[MACE-MPA-0 (machine-learned potential)] BeTe₄Zn₃ (P-43m), +3% equibiaxial strain in (001), other strain components zero: E(ε) − E(0) = 16.42 meV per atom, mean in-plane stress (negative in compression) = 2.924 GPa
[r²SCAN+D3(BJ)] alpha-quartz germanium dioxide (P3₁21), biaxial ε∥ = +1.5%, (0001) plane: atomic volume = 14 Å^3/atom [expt.: unstrained GeO2 (P3221): volume = 13.53 Å³/atom (diffraction)]
[r2SCAN] A7 P (R-3m): average DOS within approximately ±0.2 eV of the Fermi level = 0.128 states/eV per atom
[HSE06] Zn2GaPN4 (I-4): calculated direct gap Eg,dir = 4.409 eV
[HSE06] LiHfIrGe (F-43m): calculated band gap = 2.0 eV
[MACE-MPA-0 (machine-learned potential)] Co2Si (Fm-3m): atomic volume = 12 Å^3/atom [expt.: Co2Si (Pnma): volume = 10.89 Å³/atom (diffraction)]
[TPSS] Ba₄IPTe₂ (I4/mmm): effective mass of electrons = 0.36 m0
[HSE06+BSE] sulfur dioxide (P2₁): ground-state direct-exciton binding energy = 4.066 eV, E_opt (first bright exciton) = 3.485 eV
[rVV10] α-mercury sulfide, biaxial ε∥ = -1.6%, (11-20) plane: min. optical phonon freq. at Γ (imag. as negative) = 36.41 cm-1
[r2SCAN] CeCl₆CsLi₂ (R-3): heat of formation = -2.3 eV/atom
[PBEsol] CaO (Cmcm): energy difference ΔE vs. the rock salt (B1) structure = 88.60 meV per atom
[PBEsol] vanadium(III) sulfide (R-3c), at 2 GPa: average DOS within approximately ±0.2 eV of the Fermi level = 0.462 states/eV per atom
[SevenNet-0 (machine-learned potential)] C₃GeSi₃Sn (Cm), biaxial ε∥ = +0.5%, (010) plane: atomic volume = 14 Å^3/atom
[PET-OMAD-S+D3(BJ) (machine-learned potential)] selenium (R-3) (remark: doubtful: it relaxed to a cell whose proportions differ from the given one's by over 8%): atomic volume = 23 Å^3/atom [expt.: volume = 27.51 Å³/atom (diffraction)]
[r²SCAN+D4] Cd₂MgS₄Zn (Pm): harmonic mean of the directional hole effective masses = 0.541 m0
[r²SCAN+rVV10] Hg₃SSe₂ (Cc) (remark: doubtful: it includes the strain energy of another functional's geometry): heat of formation = -0.2 eV/atom
[HSE12s] Ag₅Sn (R32), biaxial ε∥ = +2.4%, (10-10) plane: atomic volume = 19 Å^3/atom
[HSE06] BNiRh₂Y (P4/mmm), +2% uniaxial deformation along [100] (remark: without LO-TO splitting): ω_max(Γ) = 516 cm-1
[LAK] RuNiCuAl2 (I4mm), -1.2% uniaxial strain along [110]: calculated band gap = 0.0 eV
[r2SCAN] Mn4Pt4BiSb3 (P-43m) (remark: without LO-TO splitting): ω_max(Γ) = 205 cm-1
[r²SCAN+SOC] AuCu₃N (Pm-3m): average DOS within approximately ±0.2 eV of the Fermi level = 0.434 states/eV per atom
[mBEEF] ordered W₂.₅Mo₀.₅Al (P-4m2): average DOS within approximately ±0.2 eV of the Fermi level = 0.412 states/eV per atom
[HSE06] La₂OTe₂ (Ibam): crystallographic density Dx = 6.474 g cm⁻³, nearest-neighbor distance averaged over all atoms = 2.759 Å, a-axis lattice constant = 6.894 Å, unit cell dimension b = 12.96 Å, c lattice constant = 6.304 Å, mean bond length between the Te site and its 7 nearest neighbours = 3.354 Å
[HSE06] HfN₄Nb₃ (I4/mmm): heat of formation = -1.2 eV/atom
[HSE06] Al₂As₃Ga (R3): highest Gamma-point phonon wavenumber of the calculated cell = 362.5 cm-1
[r2SCAN] Ca₂MgO₃ (Immm), at 4.5 GPa: atomic volume = 12 Å^3/atom
[LDA] BiS₅SbSn₂ (R3m): heat of formation = -0.5 eV/atom
[rSCAN] ordered W₀.₅Mo₀.₅Ni (Pm) (remark: doubtful): mean Fermi speed = 3.297 10⁵ m/s
[MACE-MPA-0 (machine-learned potential)] AuSn (P2₁/m): atomic volume = 23 Å^3/atom [expt.: AuSn (P63/mmc): volume = 22.35 Å³/atom (diffraction)]
[r2SCAN] MoPdTi (P4/nmm): atomic volume = 15 Å^3/atom
[PBEsol] BeOTe₂Zn₂ (P6₃mc): heat of formation = -0.6 eV/atom
[PBEsol] Cd₆SeTe₅ (Cm), biaxial ε∥ = +0.75%, (010) plane (remark: without LO-TO splitting): ω_max(Γ) = 172 cm-1